MoTi3 (Imma) by EAM (force field) (remark: doubtful: it relaxed to a cell whose proportions differ from the given one's by over 8%) => cell volume per atom 17.1 Å³/atom
NbO8Ti2V (Cmm2) by PET-OMat-S (machine-learned potential) => cell volume per atom 11.2 Å³/atom
Cu4Al (P213), -1% biaxial strain in the (110) plane by DFT-PBEsol => cell volume per atom 12.1 Å³/atom
Cs2HKO8S2 (C2/m) by r²SCAN+D3(BJ)-ATM => cell volume per atom 16.6 Å³/atom
GeO4Ti (I-4), under biaxial strain of +1.5% in the (001) plane by DFT-r2SCAN => cell volume per atom 21.0 Å³/atom
IrMn2O4 (Imma), ordered Imma structure with 62% unlike-atom pairs by MACE-MPA-0 (machine-learned potential) (remark: not the ground state; doubtful: it relaxed to a cell whose proportions differ from the given one's by over 8%) => cell volume per atom 12.0 Å³/atom
chalcopyrite cadmium germanium phosphide (I-42d), under biaxial strain of +4.5% in the (001) plane by DFT-PBEsol => cell volume per atom 22.8 Å³/atom; vs measured: unstrained CdGeP2 (I-42d): volume = 22.15 Å³/atom (diffraction)
NiCu5 (P-3m1) by EAM (force field) => cell volume per atom 11.7 Å³/atom
tetragonal strontium stannate (I4/mcm), under biaxial strain of +3% in the (001) plane by rigid-ion Morse (force field) => cell volume per atom 13.9 Å³/atom; vs measured: unstrained SrSnO3 (Pnma): volume = 13.07 Å³/atom (diffraction)
PdRu7Ge4 (P-3m1) by DFT-PBEsol => cell volume per atom 13.7 Å³/atom
C8H6F3NO (P-1), at 4.5 GPa by rVV10 => cell volume per atom 8.1 Å³/atom; vs measured: C8H6F3NO (P-1) at ambient pressure: volume = 10.30 Å³/atom (150 K, diffraction)
Fe6In2SnPb3 (Imm2), at 9 GPa by SevenNet-0 (machine-learned potential) (remark: not the ground state) => cell volume per atom 17.6 Å³/atom
HfNi2Si2Ti (Amm2), under biaxial strain of +3% in the (001) plane by SevenNet-l3i5 (machine-learned potential) (remark: doubtful: it relaxed to a cell whose proportions differ from the given one's by over 8%) => cell volume per atom 14.7 Å³/atom
Cu2MnZn (P4/mmm), under biaxial strain of -1% in the (001) plane by MACE-MPA-0 (machine-learned potential) (remark: doubtful: it relaxed to a cell whose proportions differ from the given one's by over 8%) => cell volume per atom 13.1 Å³/atom
La3Pd4Ga4 (Immm) by DFT-r2SCAN => cell volume per atom 21.6 Å³/atom
CdN3 (P21/c) by HSE06+D3 => cell volume per atom 15.4 Å³/atom